MnO (R-3m) / PBE0 / total magnetic moment per atom: 0.00 Bohr magnetons per atom
Pd₃Ni (C2/c) / DFT-LDA / total magnetic moment per atom: 0.46 Bohr magnetons per atom
post-perovskite CaIrO₃, +1.6% biaxial strain in the (001) plane / DFT (PBEsol) / total magnetic moment per atom: 0.11 Bohr magnetons per atom [lab value: unstrained CaIrO3 (Cmcm): saturation moment per atom 0.008 μB (polycrystal, 5 K, SQUID magnetometry)]
GdPd2P2 (I4/mmm) / DFT (PBE) / total magnetic moment per atom: 1.39 Bohr magnetons per atom
MnNi2Ge2 (Cmcm), +3.6% shear strain between [010] and [100] / DFT (PBE) / total magnetic moment per atom: 0.74 Bohr magnetons per atom
CuV₂O₆ (P-1) / PBE+rVV10L / total magnetic moment per atom: 0.11 Bohr magnetons per atom
Li₂MnFeO₄ (P2) / DFT (PBEsol) / total magnetic moment per atom: 0.00 Bohr magnetons per atom
Co₃Pt₃Ni₂ (R3m) / revPBE / total magnetic moment per atom: 0.96 Bohr magnetons per atom
MnPdNi₂ (P4mm) / DFT-LDA / total magnetic moment per atom: 1.32 Bohr magnetons per atom
WFe₂Al (I4/mmm) / LAK / total magnetic moment per atom: 0.00 Bohr magnetons per atom
Li4ReO4 (I4/m) / DFT (PBE) / total magnetic moment per atom: 0.02 Bohr magnetons per atom
LaTiAl₂O₆ (I-42m), at 1.5 GPa / HSE06+D3(BJ) / total magnetic moment per atom: 0.10 Bohr magnetons per atom
MgMnCo2Ag2 (P21/m) / DFT (PBE) / total magnetic moment per atom: 0.89 Bohr magnetons per atom
KRb₃Ni₂O₄ (Amm2), +2.4% biaxial strain in the (001) plane / DFT (PBE) / total magnetic moment per atom: 0.40 Bohr magnetons per atom
NbFe₆Ge₆ (P6/mmm) / DFT (PBE) / total magnetic moment per atom: 0.91 Bohr magnetons per atom
NiBF₅ (P4/n) / PBE+U / total magnetic moment per atom: 0.00 Bohr magnetons per atom
MnFe₂NiB₂ (Fmm2), +3.6% shear strain between [100] and [010] / r2SCAN meta-GGA / total magnetic moment per atom: 1.19 Bohr magnetons per atom
CaCu5-type LaNi₅, at 4 GPa / WC (remark: doubtful: the smearing may have much effect on the result) / total magnetic moment per atom: 0.06 Bohr magnetons per atom
ordered Co₂Ge₀.₅Sn₀.₅ (P-6m2) / DFT (PBE) / total magnetic moment per atom: 0.34 Bohr magnetons per atom
Mn₄AuZn₃ (P4/mmm) / DFT (PBE) / total magnetic moment per atom: 1.74 Bohr magnetons per atom
NiFe (P-6m2), +4.5% shear strain between [1-100] and [0001] / TPSS / total magnetic moment per atom: 1.57 Bohr magnetons per atom [lab value: unstrained Fe0.5Ni0.5 (alloy, Fm-3m): saturation moment per atom 1.65 μB (magnetisation)]
FeCoB2 (Pmc21) / WC / total magnetic moment per atom: 0.26 Bohr magnetons per atom
Tl₂VCS (P-6m2) / DFT (PBE) / total magnetic moment per atom: 0.18 Bohr magnetons per atom
cubic Rb₂KFeF₆ / DFT (PBE) / total magnetic moment per atom: 0.50 Bohr magnetons per atom